Simulation summary

1. ilmenite-type ZnTiO₃ [R3̄]: HSE06 hybrid DFT calculated smallest direct gap 4.799 eV; vs observed: band gap 3.1 eV
2. Mg₂HgSeTe₂ [Cm], on the lattice of Cd2HgSeTe2: DFT-LDA calculated smallest direct gap 0.717 eV
3. ordered Mg₀.₅Zn₀.₅Se [I4̄2d]: DD-RSH-CAM calculated smallest direct gap 3.514 eV
4. Na2CuAs [Cmcm], -1% uniaxial strain along [001]: HSE06 hybrid DFT calculated smallest direct gap 1.391 eV, energy relative to the unstrained cell 0.320 meV/atom, uniaxial stress, positive in tension -0.490 GPa
5. Zn3CdSSe2Te [P1], +1.6% uniaxial strain along [001], other dimensions held: r²SCAN0 calculated smallest direct gap 2.856 eV
6. double perovskite MgLa₂GeO₆, +3% uniaxial strain along [11-20], other dimensions held: r2SCAN meta-GGA calculated smallest direct gap 4.870 eV
7. Rb₆Au₂IBr₃ [C2], on the lattice of Cs6Au2IBr3: HSE06 hybrid DFT calculated smallest direct gap 3.692 eV
8. Rb₂CuAgZn₂Se₄ [C2/m], -0.8% uniaxial strain along [100]: HSE06 hybrid DFT calculated smallest direct gap 2.782 eV
9. indium gallium aluminum nitride InGaAl₂N₄ [Cm]: r²SCAN+D3(BJ) calculated smallest direct gap 2.165 eV
10. Cs₃PS₃ [R3m]: DD-RSH-CAM calculated smallest direct gap 4.440 eV
11. Ga5As3Sb2 [I-4m2]: LAK calculated smallest direct gap 0.775 eV; vs observed: GaAs0.6Sb0.4 (alloy, F-43m): band gap 0.95 eV (298 K, E0 transition; flash-evaporated films and bulk samples, optical measurement)
12. CS₂ [Cmce], at 6 GPa: r²SCAN+D3(BJ) calculated smallest direct gap 2.213 eV
13. HgAl₂Se₂Te₂ [C2]: evGW0@r²SCAN calculated smallest direct gap 2.337 eV
14. cubic double perovskite Ba₂ScTaO₆: TPSS calculated smallest direct gap 3.195 eV; vs observed: band gap 4.66 eV (powder, diffuse reflectance)
15. orthorhombic Sb₂Se₃, -3% biaxial strain in the (010) plane: sX-LDA calculated smallest direct gap 1.077 eV; vs observed: unstrained Sb2Se3 (orthorhombic, Pnma): smallest direct gap 1.17 eV (298 K)
16. Hf₂GeSiO₈ [Cmm2], on the lattice of Hf2SnSiO8: DD-r²SCANH calculated smallest direct gap 5.045 eV